Simulation summary

BEEF-vdW gives intermetallic TaCu3 (I4/mmm, tetragonal) (lattice parameters set to TaNi3 values) a DOS near E_F (about ±0.2 eV) of 0.682 states/eV per atom and an average Fermi velocity of 3.504 10⁵ m/s.

SevenNet-l3i5 (machine-learned potential) gives YCoSi (P4/nmm) (remark: without LO-TO splitting) a highest phonon wavenumber at q = 0 (without LO–TO splitting) of 357 1/cm.

DFT-HSE06 gives intermetallic Zr2MoAu (P4/mmm, tetragonal) (applied [100]–[001] shear of +0.75%) a minimum optical phonon frequency ω_min at the Γ point (imaginary modes negative) of 92.52 1/cm.

PET-OMat-S (machine-learned potential) gives intermetallic VIr (Pm-3m, cubic) a volume of 14.2 Å3/atom. In the lab, VIr (P4/mmm) shows a volume of 14.00 Å³/atom (diffraction).

optPBE-vdW predicts that 3R-TaS2 (under uniaxial strain of -3% in the [0001] direction) has a DOS near E_F (about ±0.2 eV) of 0.817 states/eV per atom, an average Fermi velocity of 2.471 10⁵ m/s, a total energy per atom referenced to zero strain of 2.913 meV atom⁻¹ and a σ_uniaxial (tensile > 0) of -1.480 GPa.

DFT-HSE06 gives Na4H2O2BrCl (Pm, monoclinic) a calculated band gap E_g of 5.02 eV.

PET-OMAD-S (machine-learned potential) predicts that ordered Sn0.125Ge0.875 (I-42m, tetragonal) has a heat of formation of 0.02 eV atom⁻¹.

MACE-MPA-0 (machine-learned potential) predicts that NaCd2InBr6 (sodium cadmium indium bromide) (R3, rhombohedral) has a Hill shear modulus of 5.89 GPa, a Hill Young's modulus E_H of 16.21 GPa, a c11 of 31.54 GPa, a c12 of 21.37 GPa, a c13 of 15.68 GPa and a c33 of 28.64 GPa.